Simulation summary

hexagonal W3MoTe8 in P-6m2 by r2SCAN+rVV10 => volume per atom 25.7 Å^3/atom
tetragonal Pd12Au3Ge in P4/mmm by r2SCAN => volume per atom 15.3 Å^3/atom
monoclinic TlPuSn2Br8 in P2/m by r2SCAN+rVV10 => volume per atom 35.9 Å^3/atom
tetragonal La2Pd3ZnSn4 in P-4m2 by r2SCAN => volume per atom 22.8 Å^3/atom
orthorhombic CoPt2 in Cmcm by r2SCAN => volume per atom 14.2 Å^3/atom
C20H20Br4O8 in P-1 by r2SCAN+rVV10 => volume per atom 11.0 Å^3/atom
monoclinic MgIn4Ga in C2/m by r2SCAN => volume per atom 23.7 Å^3/atom
monoclinic SrPdPtBi2 in P21/m by r2SCAN+rVV10 => volume per atom 25.1 Å^3/atom
tetragonal Mn2TaGa in P4/mmm by r2SCAN => volume per atom 14.7 Å^3/atom
Sr3RhO6 in C2/m by r2SCAN => volume per atom 14.7 Å^3/atom
La3Ag3Bi4 in I-43d by r2SCAN+rVV10 => volume per atom 27.7 Å^3/atom
tetragonal FeCo2InC in P4/mmm by r2SCAN => volume per atom 11.4 Å^3/atom
CaPd2In4 in Pnma by r2SCAN => volume per atom 21.7 Å^3/atom
åkermanite-type Ba2MnGe2O7 by r2SCAN+U => volume per atom 16.7 Å^3/atom
rhombohedral Sr3La2CoFe4O15 in R-3m by r2SCAN+U => volume per atom 11.6 Å^3/atom
hexagonal Sc6CuTe2 in P-62m by r2SCAN => volume per atom 21.9 Å^3/atom
orthorhombic Y3RuSi2 in Pnma by r2SCAN => volume per atom 22.6 Å^3/atom
triclinic C12H24Cl2CuN4O18Sr2 in P-1 by r2SCAN+rVV10 => volume per atom 10.1 Å^3/atom
RbPTeO5 in P-1 by r2SCAN => volume per atom 16.9 Å^3/atom
monoclinic LaMgZn11 in C2/m by r2SCAN => volume per atom 16.3 Å^3/atom
orthorhombic Sc3Rh4As4 in Immm by r2SCAN => volume per atom 16.4 Å^3/atom
CsCl-type HoZn by r2SCAN => volume per atom 21.9 Å^3/atom; vs expt.: volume = 22.33 Å³/atom (diffraction)
orthorhombic V3AlB4 in Pmmm by r2SCAN => volume per atom 9.2 Å^3/atom
trigonal CoCuSb2 in P-3m1 by r2SCAN => volume per atom 17.8 Å^3/atom